* Zn-Ga-Al compound ZnGaAl in P4mm: GGA-PBEsol DOS within ~0.2 eV of E_F 0.340 states/eV per atom, mean Fermi velocity ⟨v_F⟩ 12.31 10⁵ m/s
* Te in Pm-3m, -1% axial strain in the [110] direction: DFT-LDA DOS within ~0.2 eV of E_F 0.594 states/eV per atom, mean Fermi velocity ⟨v_F⟩ 15.19 10⁵ m/s
* Ag-Cu-Sn compound Ag3Cu3Sn2 in Pmm2: AM05 DOS within ~0.2 eV of E_F 0.270 states/eV per atom
* rock salt CrN in Fm-3m: GGA-PBEsol (remark: not the ground state) DOS within ~0.2 eV of E_F 1.263 states/eV per atom, mean Fermi velocity ⟨v_F⟩ 2.165 10⁵ m/s, spin polarization near E_F 68.91 %, highest spin moment of any atom 2.198 μB; vs lab value: ordered moment 2.4 μB (for Cr, in the orthorhombic phase below the Néel point, by neutron diffraction)
* ScVZn2 in P4/mmm, +1.2% shear strain between [100] and [001]: GGA-PBEsol DOS within ~0.2 eV of E_F 0.860 states/eV per atom, mean Fermi velocity ⟨v_F⟩ 2.034 10⁵ m/s, spin polarization near E_F -15.27 %, highest spin moment of any atom 1.348 μB, elastic strain energy 0.595 meV per atom, shear stress component 1.017 GPa
* Ti3NbSi2Ge2 in Pmmm, +2% uniaxial deformation along [001], cell otherwise fixed: DFT-LDA DOS within ~0.2 eV of E_F 0.635 states/eV per atom, elastic strain energy 4.575 meV per atom, uniaxial stress (tension positive) 4.801 GPa
* hafnium niobium nitride (HfNb2N3) in P-3m1: GGA-PBEsol DOS within ~0.2 eV of E_F 0.414 states/eV per atom
* Ag2Mg2CO in R3m, -0.8% biaxial strain in the (0001) plane: GGA-PBEsol DOS within ~0.2 eV of E_F 0.263 states/eV per atom, elastic strain energy 0.708 meV per atom, direction-averaged in-plane stress σ_ip (positive for tension) -0.975 GPa
* titanium zinc gallium carbide (Ti4ZnGaC2) in P-6m2: GGA-PBE DOS within ~0.2 eV of E_F 0.598 states/eV per atom
* Mn6PtNiN2 in P4/mmm: DFT-LDA DOS within ~0.2 eV of E_F 1.158 states/eV per atom
* hafnium zirconium nitride (HfZrN2) in Pmmn, -2% biaxial strain parallel to (001): r2SCAN meta-GGA DOS within ~0.2 eV of E_F 0.233 states/eV per atom, direction-averaged in-plane stress σ_ip (positive for tension) -13.16 GPa
* tungsten molybdenum tantalum nitride (W2MoTaN4) in P3m1: WC DOS within ~0.2 eV of E_F 0.325 states/eV per atom
* calcium copper oxide (CaCuO2) in P4/mmm, -1.5% biaxial strain parallel to (100): GGA-PBEsol DOS within ~0.2 eV of E_F 0.175 states/eV per atom, mean Fermi velocity ⟨v_F⟩ 6.696 10⁵ m/s, elastic strain energy 4.437 meV per atom, direction-averaged in-plane stress σ_ip (positive for tension) -3.910 GPa
* titanium gold carbide (Ti3AuC) in Pm-3m, lattice fixed to that of Ti3TlC: rSCAN DOS within ~0.2 eV of E_F 0.479 states/eV per atom
* Mn-Cu-Zn-Al compound MnCuZnAl in P4mm, at a pressure of 8 GPa: GGA-PBEsol DOS within ~0.2 eV of E_F 0.429 states/eV per atom, mean Fermi velocity ⟨v_F⟩ 4.327 10⁵ m/s, spin polarization near E_F -27.52 %, highest spin moment of any atom 2.252 μB
* CuSbS2 in Pmn21: DFT-LDA DOS within ~0.2 eV of E_F 0.098 states/eV per atom
* Ni-Cu-Al compound Ni2Cu3Al3 in C2/m, +3% biaxial strain parallel to (010): DFT-LDA DOS within ~0.2 eV of E_F 0.322 states/eV per atom, elastic strain energy 11.89 meV per atom, direction-averaged in-plane stress σ_ip (positive for tension) 4.732 GPa
* rock salt SnP: GGA-PBEsol DOS within ~0.2 eV of E_F 0.316 states/eV per atom, mean Fermi velocity ⟨v_F⟩ 14.05 10⁵ m/s, ΔE relative to P-3m1 -68.21 meV per atom
* tin germanide (SnGe) in Imm2, +2% uniaxial deformation along [010], cell otherwise fixed: r2SCAN meta-GGA DOS within ~0.2 eV of E_F 0.063 states/eV per atom, elastic strain energy 3.291 meV per atom, uniaxial stress (tension positive) 1.935 GPa
* zirconium tungsten sulfide (ZrWS4) in P-6m2: GGA-PBEsol (remark: doubtful) DOS within ~0.2 eV of E_F 0.186 states/eV per atom
* yttrium sulfide (YS) in Fm-3m, lattice fixed to that of ScS: GGA-PBE DOS within ~0.2 eV of E_F 0.379 states/eV per atom, mean Fermi velocity ⟨v_F⟩ 10.16 10⁵ m/s
* Nb2CN in R-3m, -0.8% axial strain in the [0001] direction: GGA-PBEsol DOS within ~0.2 eV of E_F 0.314 states/eV per atom, mean Fermi velocity ⟨v_F⟩ 7.194 10⁵ m/s, elastic strain energy 0.913 meV per atom, uniaxial stress (tension positive) -3.242 GPa
* body-centered cubic Pd: GGA-PBEsol DOS within ~0.2 eV of E_F 1.244 states/eV per atom, mean Fermi velocity ⟨v_F⟩ 4.918 10⁵ m/s
* Ga-Al compound GaAl2 in I4/mmm: LAK DOS within ~0.2 eV of E_F 0.362 states/eV per atom
* Pt-Ag compound PtAg2 in I4/mmm: LDA (VWN) DOS within ~0.2 eV of E_F 0.438 states/eV per atom, mean Fermi velocity ⟨v_F⟩ 7.859 10⁵ m/s
* Mn-Au-Zn compound Mn3AuZn2 in P-3m1: GGA-PBE DOS within ~0.2 eV of E_F 0.767 states/eV per atom, spin polarization near E_F -53.27 %, highest spin moment of any atom 3.481 μB
* NiAgPBr in R3m: r2SCAN meta-GGA DOS within ~0.2 eV of E_F 0.635 states/eV per atom, mean Fermi velocity ⟨v_F⟩ 2.618 10⁵ m/s
* Ti2NBr in Pmm2: MS2 DOS within ~0.2 eV of E_F 0.504 states/eV per atom, mean Fermi velocity ⟨v_F⟩ 2.354 10⁵ m/s
* Ru-Ni-Cu-Al compound Ru3NiCuAl3 in Amm2, +1% biaxial strain parallel to (001): RPBE DOS within ~0.2 eV of E_F 0.952 states/eV per atom
* cobalt nickel silicide (Co3NiSi4) in R3, -3% axial strain in the [1-100] direction: GGA-PBEsol DOS within ~0.2 eV of E_F 0.394 states/eV per atom, elastic strain energy 10.06 meV per atom, uniaxial stress (tension positive) -10.15 GPa
* Fe-Co-Ni compound Fe2Co2Ni in R3m, lattice fixed to that of Fe2Co2Pt: r2SCAN meta-GGA DOS within ~0.2 eV of E_F 0.909 states/eV per atom, spin polarization near E_F -70.32 %, highest spin moment of any atom 3.032 μB
* PtZn in P4/mmm, on the lattice of NiZn: DFT-LDA DOS within ~0.2 eV of E_F 0.166 states/eV per atom, mean Fermi velocity ⟨v_F⟩ 13.74 10⁵ m/s